Compound & Space group & System & Functional & Remark & Calculated band gap [eV] & observed \\
\hline
monoclinic ordered In$_{0.25}$Ga$_{0.75}$N & Pm, No. 6 & - & HSE & - & 2.19 & In0.25Ga0.75N (alloy, wurtzite, P63mc): band gap 2.71 eV (film, spectroscopic ellipsometry) \\
orthorhombic AgHfPdPt & Pmmm, No. 47 & - & LDA (VWN) & - & 0.00 & - \\
trigonal ordered Cs$_{0.5}$Rb$_{1.5}$KAs & P3m1, No. 156 & uniaxial strain ε = +2% along [0001] & HSE & - & 0.50 & - \\
orthorhombic B$_{3}$GaTa$_{3}$ & Imm2, No. 44 & - & GAM & doubtful: it relaxed to a cell whose proportions differ from the given one's by over 8% & 0.00 & - \\
tetragonal AlInMgSe$_{4}$ & I-4, No. 82 & - & RS-DDH & - & 3.11 & - \\
trigonal AlCuNiZr & P-3m1, No. 164 & - & HSEsol & - & 0.00 & - \\
rhombohedral Au$_{3}$BiInSn & R3, No. 146 & sheared by +1.8% between the [11-20] and [1-100] axes & HISS+SOC & - & 0.00 & - \\
cubic AlO$_{6}$ScSr$_{2}$ & Fm-3m, No. 225 & - & WC & - & 0.00 & - \\
In2Al2PAs3 & R3m & +1.12% shear strain between [1-100] and [11-20] & r2SCAN+D3(BJ)-ATM & - & 1.23 & - \\
Mg1 Pb1 Sb4 Si2 & I-4 & - & GGA-PBEsol & - & 0.00 & - \\
Ti2Pt2Au2InAl & P-4m2 & on the lattice of Ti2Pt2Cu2InAl & GGA-PBEsol & - & 0.00 & - \\
trigonal Lu$_{2}$O$_{2}$Te & P-3m1, No. 164 & - & DD-RSH-CAM+SOC & - & 1.01 & - \\
cubic AuBe$_{2}$ & Fd-3m, No. 227 & using the Be$_{2}$Cu cell parameters & HSE & - & 0.00 & - \\
tetragonal Co$_{2}$CuW & I4/mmm, No. 139 & using the WRh$_{2}$Cu cell parameters & HISS & - & 0.00 & - \\
tetragonal AsLi$_{2}$O$_{4}$Tl & I-42m, No. 121 & - & HSE & - & 3.98 & - \\
Ta2RhAl3 & P63/mmc & - & PBEsol+DMFT & - & 0.00 & - \\